First-principles data

1. monoclinic ordered Ge1.5Si1.5N4 (space group C2), +2.4% biaxial strain in (010), no Poisson relaxation: PBE0@PBE calculated band gap 4.37 eV
2. tetragonal NbWMoSi6 (space group I4mm): DFT-LDA calculated band gap 0.00 eV
3. rhombohedral Sb2Se2Te (space group R-3m), +2% (0001) biaxial strain: GW (G0W0@PBE) calculated band gap 0.27 eV
4. half-Heusler NbFeSb: DFT-LDA calculated band gap 0.51 eV [experiment: band gap = 0.51 eV (at an unstated temperature, from high-temperature transport measurements)]
5. cubic Au4InSb (space group F-43m), at 4 GPa: HSE06 hybrid DFT calculated band gap 0.00 eV
6. cubic SiC7 (space group P-43m), -1% (001) biaxial strain: GW (G0W0@PBE) calculated band gap 3.67 eV
7. rhombohedral ordered Sn0.1Si0.4Ge0.5 (space group R3m), uniaxial [0001] strain of +1.6%, laterally clamped: GFN1-xTB (tight binding) (remark: doubtful: so small a gap may close between the k-points) calculated band gap 0.06 eV
8. rhombohedral Bi2MnFeO6 (space group R3): revPBE calculated band gap 0.00 eV
9. monoclinic ordered InP0.25As0.5Sb0.25 (space group Cm), -1.5% (001) biaxial strain: WC calculated band gap 0.00 eV
10. LiFe6SnGe3 (space group R3m): DFT (PBEsol) calculated band gap 0.00 eV
11. rock salt HfN, +1.2% (111) biaxial strain: SCAN calculated band gap 0.00 eV [experiment: unstrained HfN (Fm-3m): band gap = 0 eV (a metal, no gap)]
12. spinel Co3O4: DFT (PBEsol) (remark: not the ground state; doubtful: the gap is so narrow that the bands may be crossed or inverted) calculated band gap 0.12 eV